Task: estimate the HSE06+D3(BJ) result for orthorhombic ZrTaNbMoS<sub>8</sub> (space group Pmm2, no. 25).
Answer: magnetic moment 0.06 μB/atom

Task: estimate the DFT (r2SCAN) result for Sr2HfH8 (space group C2/m).
Answer: volume 12.7 Å³/atom

Task: estimate the DFT (PBEsol) result for hexagonal TaReGe (space group P-62m, no. 189) (on the lattice of TaCrGe).
Answer: density of states within about 0.2 eV of the Fermi level 0.715 states/eV per atom

Q: What does DFT (LDA) give for CeCu2Al3 intermetallic (space group P6/mmm)?
A: The formation energy is -0.39 eV/atom.

Q: What does LAK give for tetragonal Ca<sub>3</sub>HfTiO<sub>7</sub> (space group I4mm, no. 107) (at 4 GPa)?
A: The electron effective mass is 0.73 m_e.

Task: estimate the PET-OMat-S (machine-learned potential) result for tetragonal ordered AgBr<sub>0.5</sub>I<sub>0.5</sub> (space group P4/mmm, no. 123).
Answer: formation energy -0.35 eV/atom

Q: What does DFT (PBEsol) give for monoclinic Ni<sub>10</sub>HgAu (space group C2/m, no. 12)?
A: The lattice constant a is 7.225 Å, the lattice constant b is 7.215 Å, the lattice constant c is 5.669 Å, the density is 11.67 g/cm³, the mean distance to the nearest neighbour is 2.465 Å and the β of the conventional cell is 108.6 °.

Task: estimate the r²SCAN+D3(BJ) result for trigonal TiSb<sub>2</sub>O<sub>6</sub>F<sub>2</sub> (space group P-3m1, no. 164) (remark: doubtful).
Answer: electron effective mass 0.46 m_e

Q: What does rVV10 give for ZrFeH (space group Pmma)?
A: The density of states within about 0.2 eV of the Fermi level is 0.412 states/eV per atom, the spin polarisation near the Fermi level is 59.48 %, the largest spin moment on one atom is 1.135 μB, the magnetocrystalline anisotropy (positive for an easy axis) is -0.009 meV/atom, the magnetocrystalline anisotropy per volume (positive for an easy axis) is -0.120 MJ/m³ and the orbital moment of the most magnetic element is 0.031 μB.

Task: estimate the DFT (PBEsol) result for UAgAl (space group P63/mmc).
Answer: density of states within about 0.2 eV of the Fermi level 1.382 states/eV per atom, spin polarisation near the Fermi level 44.54 %, shear modulus (Hill average) 59.97 GPa, Young's modulus (Hill average) 151.5 GPa, elastic constant C11 188.9 GPa and elastic constant C12 86.00 GPa

Task: estimate the MACE-MPA-0 (machine-learned potential) result for monoclinic Ba<sub>3</sub>V<sub>2</sub>O<sub>8</sub> (space group C2/m, no. 12).
Answer: volume 16.7 Å³/atom
When Ba3V2O8 (R-3m) is measured, the volume is 15.88 Å³/atom (diffraction).

Task: estimate the r²SCAN+D3(BJ) result for monoclinic C<sub>5</sub>H<sub>8</sub>N<sub>4</sub>O<sub>4</sub> (space group Cc, no. 9) (at 2 GPa).
Answer: lowest optical phonon at the zone centre (negative if imaginary) 70.38 cm⁻¹

Q: What does DFT (PBEsol) give for BaCdSb2 (space group P4/nmm)?
A: The volume is 30.7 Å³/atom.

Q: What does vdW-DF-C09 give for anti-CdI2-type Ta<sub>2</sub>C (+3% biaxial strain in the (11-20) plane)?
A: The density of states within about 0.2 eV of the Fermi level is 0.224 states/eV per atom.

Task: estimate the hybrid DFT (HSE06) result for monoclinic Lu<sub>6</sub>O<sub>3</sub>N<sub>2</sub> (space group C2/m, no. 12).
Answer: density of states within about 0.4 eV of the Fermi level 0.287 states/eV per atom

Task: estimate the PBEsol+DMFT result for tetragonal Mn<sub>6</sub>ZnSnN<sub>2</sub> (space group P4/mmm, no. 123) (on the lattice of Mn6ZnGeN2).
Answer: largest lasting moment of a d shell in the paramagnet 1.335 μB, largest instantaneous moment of a d shell 2.326 μB and mass enhancement of the quasiparticles 3.076

Q: What does DFT (LDA) give for orthorhombic PuPt (space group Cmcm, no. 63)?
A: The density of states within about 0.2 eV of the Fermi level is 3.878 states/eV per atom, the mean Fermi velocity is 0.972 10⁵ m/s, the spin polarisation near the Fermi level is 85.81 % and the largest spin moment on one atom is 5.016 μB.

Task: estimate the PET-OMat-S (machine-learned potential) result for hexagonal CsEuTe<sub>2</sub> (space group P6<sub>3</sub>/mmc, no. 194) (-2.4% uniaxial strain along [0001]).
Answer: volume 42.9 Å³/atom

Task: estimate the HSE06+D3(BJ) result for β-tetrathiafulvalene (C<sub>6</sub>H<sub>4</sub>S<sub>4</sub>) (at 2 GPa) (remark: doubtful: the cell isn't fully relaxed).
Answer: volume 12.5 Å³/atom
In the lab, C6H4S4 (P-1) at ambient pressure shows a volume of 14.46 Å³/atom (100 K, diffraction).

Task: estimate the r²SCAN+D3(BJ) result for C38H52N2Se2 (space group P-1) (remark: doubtful: the cell isn't fully relaxed).
Answer: hole mass (harmonic mean over directions) 1.616 m_e

Task: estimate the mBEEF result for SnTeS4 (space group P-1) (P-1 order with 50% unlike pairs).
Answer: theoretical band gap 1.49 eV

Q: What does DFT (LDA) give for triclinic C<sub>3</sub>H<sub>7</sub>SbO<sub>2</sub> (space group P-1, no. 2)?
A: The theoretical band gap is 3.46 eV.

Q: What does hybrid DFT (HSE06) give for rhombohedral MnCo<sub>4</sub>Te<sub>6</sub> (space group R-3, no. 148) (-3% biaxial strain in the (0001) plane) (remark: not the ground state)?
A: The theoretical band gap is 0.00 eV.

Q: What does hybrid DFT (HSE06) give for trigonal BaSn<sub>2</sub>Te<sub>3</sub> (space group P-3m1, no. 164) (P-3m1 order with 17% unlike pairs)?
A: The energy relative to the P-3m1 order with 33% unlike pairs is -12.02 meV/atom.

Q: What does DFT (r2SCAN) give for tetragonal Ni<sub>2</sub>PdAuSn<sub>2</sub> (space group P4/nmm, no. 129)?
A: The formation energy is -0.15 eV/atom.

Q: What does hybrid DFT (HSE06) give for orthorhombic Ca<sub>2</sub>GeP<sub>2</sub> (space group Cmc2<sub>1</sub>, no. 36)?
A: The volume is 22.5 Å³/atom.

Q: What does DFT (r2SCAN) give for FeCoNi2B4 (space group Pm)?
A: The density of states within about 0.2 eV of the Fermi level is 0.399 states/eV per atom.

Q: What does DFT (PBEsol) give for monoclinic ZrVSi<sub>2</sub>O<sub>7</sub> (space group C2, no. 5) (spins alternating (001) planes)?
A: The theoretical band gap is 0.72 eV.

Q: What does PET-MAD-S 1.6 (machine-learned potential) give for tetragonal Hf<sub>2</sub>AgAs<sub>4</sub> (space group P-4m2, no. 115)?
A: The lowest optical phonon at the zone centre (negative if imaginary) is 42.72 cm⁻¹.

Task: estimate the DFT (r2SCAN) result for tetragonal Na<sub>4</sub>UO<sub>5</sub> (space group I4/m, no. 87) (+2.25% uniaxial strain along [001], other dimensions held).
Answer: lowest optical phonon at the zone centre (negative if imaginary) 119.3 cm⁻¹, mean electronic relative permittivity 3.285, long-wavelength refractive index (mean over directions) 1.812 and birefringence (extraordinary less ordinary index) 0.092

Task: estimate the HSE06+D3 result for monoclinic C<sub>5</sub>H<sub>5</sub>FIN (space group P2<sub>1</sub>/m, no. 11) (at 4.5 GPa).
Answer: theoretical smallest direct gap 2.780 eV

Task: estimate the AM05 result for tetragonal BaAuP (space group I-4m2, no. 119).
Answer: formation energy -0.82 eV/atom